BaSrTi₂O₆ (BST50) (Fm3̄m, #225), [110]–[001] shear strain: +4.5% by TPSS => theoretical E_gap 1.71 eV [expt.: Ba0.5Sr0.5TiO3 (alloy, Pm-3m): optical gap = 3.05 eV (film, spin-coated at 5500 rpm on Si, annealed at 850 C, Tauc plot from reflectance)]
CsPbBr₂I (Pmmm, #47) by GGA-PBE => theoretical E_gap 2.43 eV
AgNi (P3m1, #156), at the lattice parameters of AgCu by GGA-PBEsol => theoretical E_gap 0.00 eV
MgZn₂O₃ (Cm, #8), Cm atomic arrangement with 50% mixed pairs by HSE06@PBE => theoretical E_gap 3.39 eV [expt.: MgZn2O3 (alloy, P63mc): band gap = 3.99 eV (film, optical transmission)]
zinc-blende lead selenide by GW (G0W0 from PBE) => theoretical E_gap 1.07 eV [expt.: PbSe (NaCl type, Fm-3m): band gap = 0.26 eV (at L)]
BN (Fmm2) by GW (G0W0 from PBE) => theoretical E_gap 5.00 eV [expt.: BN (phase not stated): band gap = 6.4 eV (300 K, indirect)]
HfSnSe₄ (P3̄m1, #164) by GW (G0W0 from PBE) => theoretical E_gap 0.86 eV
WHfSe₂Te₂ (P6̄m2, #187), +1% strain applied along the [112̄0] axis by GGA-PBEsol => theoretical E_gap 0.00 eV
Mo3SSe5 (P3m1) by DFT-LDA => theoretical E_gap 0.00 eV
GeSi3C4 (Pmm2), at 1 GPa by r²SCAN => theoretical E_gap 0.00 eV
Ag₃In₂CoO₆ (C2/m, #12) by HSE03 => theoretical E_gap 1.94 eV
Co₃N (tricobalt nitride) (P6₃22, #182) by HSE => theoretical E_gap 0.00 eV